{"formula": "Zn4S2SeTe", "sg": "Pm", "xc": "r²SCAN", "average ε∞": 6.256, "long-wavelength index of refraction (isotropic average)": 2.501}
{"formula": "LaYIn2O6", "sg": "Pmn21", "xc": "r2SCAN+D3(BJ)-ATM", "average ε∞": 4.357, "long-wavelength index of refraction (isotropic average)": 2.087}
{"formula": "beta-Y2Si2O7", "sg": "C2/m", "xc": "PBEsol", "average ε∞": 3.284, "long-wavelength index of refraction (isotropic average)": 1.812, "experiment": "Y2Si2O7 (phase not stated): refractive index = 1.744 (at 589 nm, greatest principal value)"}
{"formula": "AgGaS2", "sg": "P3m1", "xc": "PBEsol", "remark": "doubtful", "average ε∞": 10.86, "long-wavelength index of refraction (isotropic average)": 3.296, "experiment": "AgGaS2 (I-42d): electronic permittivity = 5.7 (optical reflectivity); AgGaS2 (chalcopyrite, I-42d): refractive index = 2.4 (mid-infrared)"}
{"formula": "Ca2Cd2ZnTe5", "sg": "R3m", "xc": "PBEsol", "remark": "doubtful", "average ε∞": 6.954, "long-wavelength index of refraction (isotropic average)": 2.637}
{"formula": "CdIn2Se2Te2", "sg": "C2", "xc": "PBEsol", "remark": "doubtful", "average ε∞": 9.461, "long-wavelength index of refraction (isotropic average)": 3.076}
{"formula": "Lu3ScN2O3", "sg": "Cm", "xc": "r2SCAN+D3(BJ)-ATM", "average ε∞": 5.071, "long-wavelength index of refraction (isotropic average)": 2.252}
{"formula": "Be3HgTe4", "sg": "P-43m", "case": "+3% (110) biaxial strain", "xc": "r²SCAN", "remark": "doubtful", "average ε∞": 8.183, "long-wavelength index of refraction (isotropic average)": 2.861}
{"formula": "BeZn3Te4", "sg": "P-43m", "xc": "r²SCAN", "average ε∞": 7.583, "long-wavelength index of refraction (isotropic average)": 2.754, "ne − no": 0.000}
{"formula": "Na2ZrF6", "sg": "P-31m", "xc": "AM05", "average ε∞": 2.100, "long-wavelength index of refraction (isotropic average)": 1.449, "ne − no": 0.007}
{"formula": "KNaAsH", "sg": "P3m1", "xc": "r²SCAN", "average ε∞": 4.626, "long-wavelength index of refraction (isotropic average)": 2.151}
{"formula": "Zn2Cd2SeS3", "sg": "P1", "xc": "PBEsol", "remark": "doubtful", "average ε∞": 7.239, "long-wavelength index of refraction (isotropic average)": 2.691}
{"formula": "Cs3La3TeS5", "sg": "Cm", "xc": "PBEsol", "average ε∞": 5.252, "long-wavelength index of refraction (isotropic average)": 2.292}
{"formula": "Al2PSb", "sg": "Pmc21", "case": "+1.2% uniaxial strain along [001]", "xc": "r2SCAN+D3(BJ)-ATM", "remark": "doubtful", "average ε∞": 9.006, "long-wavelength index of refraction (isotropic average)": 3.001}
{"formula": "KLi2SbS4", "sg": "I-42m", "xc": "r2SCAN+D4", "average ε∞": 4.118, "long-wavelength index of refraction (isotropic average)": 2.029, "ne − no": -0.003}
{"formula": "Ba4Si3GeO12", "sg": "P1", "xc": "r²SCAN", "average ε∞": 2.900, "long-wavelength index of refraction (isotropic average)": 1.703}